Formula, Symmetry, Case, Theory, Remark, "Theoretical direct gap E_g,dir [eV]", observed
Zn3S2Se, P3m1, "(11-20) surface, 5.8 Å film", LDA, -, 2.163, -
TiSiO4, Cmmm, "(010) surface, 15.9 Å film", GGA-PBE, -, 0.935, -
rock-salt magnesium telluride (001), -, film thickness 11.9 Å, GGA-PBE, -, 1.041, "bulk MgTe (zincblende, F-43m): band gap = 3.4 eV (direct, low temperature)"
aluminum arsenide (AlAs), -, "thin film exposing the (10-10) face, about 14 Å thick, with phosphorus in place of the outermost arsenic", HSE, -, 2.444, -
CuPt-ordered GaP0.5As0.5 (11-20), -, film thickness 4.0 Å, HSE06@PBE, -, 2.605, "GaP0.5As0.5 (alloy, F-43m): smallest direct gap = 2.04 eV (polycrystal, 1e+17 carriers per cm³, 300 K, electroreflectance)"
polar orthorhombic hafnium oxide (010), "Pca2_1, #29", film thickness 10.0 Å, HSEsol, -, 5.115, "bulk HfO2 (monoclinic, P21/c): smallest direct gap = 5.61 eV (powder, 300 K, diffuse reflectance)"
GaAl2PAs2, "P3m1, #156", -, HSE06@PBE, -, 2.178, -
hexagonal germanium dioxide (0001), -, film thickness 7.6 Å, optB88-vdW, -, 2.663, "bulk GeO2 (hexagonal, quartz type, P3121): band gap = 6.6 eV"
Al3P2As (010), "Imm2, #44", film thickness 17.8 Å, HSE06@PBE, -, 2.315, -
AlBP2, P3m1, "(11-20) surface, 10.5 Å film", HSE06@PBE, -, 1.686, -
ZrSSe, "P3m1, #156", "nanosheet, number of layers: 2", r2SCAN+D3(BJ), -, 1.528, -
BiSb5Se2Te7, Cm, "sheet, 1 layer", HSE06@PBE, -, 1.242, -
2H-SnS2, P-3m1, "sheet, 2 layers", rev-vdW-DF2, -, 1.634, bulk SnS2 (P-3m1): smallest direct gap = 2.88 eV (optical measurement)
Ga2SeS, P63mc, "sheet, 2 layers", LDA, -, 1.667, -
CaMgF4 (010), "Cmmm, #65", film thickness 7.1 Å, GGA-PBEsol, -, 5.993, -
InAs, Pa-3, "(001) surface, 11.3 Å film", r²SCAN, -, 0.610, "bulk InAs (sphalerite, F-43m): band gap = 0.36 eV (at Γ)"
PbSn2O3 (010), "P2_1/m, #11", film thickness 7.9 Å, PBE+D3(BJ), -, 1.500, -
AuAlSe2, Pmn21, "sheet, 2 layers", PBE+D3, -, 0.534, -
ordered K0.5Li0.5AuS (010), "Amm2, #38", film thickness 8.8 Å, GGA-PBE, "doubtful: the cells may differ in a second way, such as a distortion that only some of them made, so their differences needn't come from the stated change", 1.950, -
ordered GeS0.5Se0.5, "Pmc2_1, #26", "nanosheet, 1-layer", HSE06@PBE, -, 1.879, "bulk GeS0.5Se0.5 (alloy, Pnma): smallest direct gap = 1.38 eV (polarised absorption and photoreflectance)"
ordered WSe1.5Te0.5, "C2/m, #12", "nanosheet, number of layers: 2", r2SCAN+D3(BJ), -, 1.418, -
gallium(II) sulfide (GaS), "P6_3mc, #186", -, PBE0@PBE, -, 3.099, "GaS (P63/mmc): smallest direct gap = 2.83 eV (single crystal, 298 K, peak position, possibly excitonic, reflection peak)"
zinc-blende Si0.5Ge0.5 (110), -, 21.5-Å-thick slab passivated with hydrogen, GGA-PBE, -, 0.793, -
BiSbSe3, R3m, "sheet, 3 layers", HSEsol, -, 0.655, -